S6O18 [P-1, No. 2] was studied in r2SCAN+D4, where its volume equals 13.4 Å³/atom. In the lab, S6O18 (Pna21) shows a volume of 14.34 Å³/atom (diffraction).
Within DFT-r2SCAN, Fe7As17 (iron arsenide) [C2/m, No. 12] is found to have a volume of 16.3 Å³/atom.
Within r2SCAN+rVV10, RbPbCl3 (rubidium lead chloride) [R3m, No. 160] is found to have a volume of 49.1 Å³/atom.
Within DFT-r2SCAN, PaMn2Ge2 [I4/mmm] is found to have a volume of 17.8 Å³/atom.
AgAlTi2O6 (silver aluminum titanium oxide) [Pbam, No. 55] was studied in DFT-r2SCAN, where its volume equals 11.8 Å³/atom.
NiGe3 (nickel germanide) [P-3m1, No. 164] was studied in DFT-r2SCAN, where its volume equals 17.6 Å³/atom.
Ti2MoN4 (titanium molybdenum nitride) [Cmcm, No. 63] was studied in DFT-r2SCAN, where its volume equals 10.5 Å³/atom.
Within r2SCAN+rVV10, CuAu5Se3 [P1] is found to have a volume of 20.8 Å³/atom.